When a neutral Al vacancy (site 2 of 4) in Al4As3Sb (Cm) (under +1.2% of biaxial strain in the (10-10) plane (on the ordered crystal's own axes), 32-atom cell) is calculated with PBEsol (remark: doubtful: the moment doesn't fit the electron count, so bands are partly filled on this k-mesh), the calculated widest gap near the Fermi level is 0.567 eV and the calculated gap between filled and empty levels is 0.000 eV.

In experiments on RhGe (Pnma), the formation enthalpy is -113.8 kJ/mol (direct synthesis calorimetry). We ran PBEsol on FeSi-type RhGe and found that its formation energy is -0.6 eV per atom.

As measured, undoped LiGaS2 (orthorhombic Pna21) has a band gap of 4.15 eV (single crystal, optical absorption). We ran PBE on a neutral S vacancy (next to 1 Ga and 3 Li) in LiGaS2 (P3m1) (36-atom cell) and found that its calculated widest gap near the Fermi level is 1.069 eV and its calculated gap between filled and empty levels is 1.069 eV.

We ran r²SCAN on the (100) facet of monoclinic NbP2 (C2/m, monoclinic) (film 15.4 angstroms in thickness) and found that its mean distance to the nearest neighbour is 2.420 Å, its distance between the film's outermost nuclei is 13.90 Å and its shortest distance between two atoms is 2.166 Å.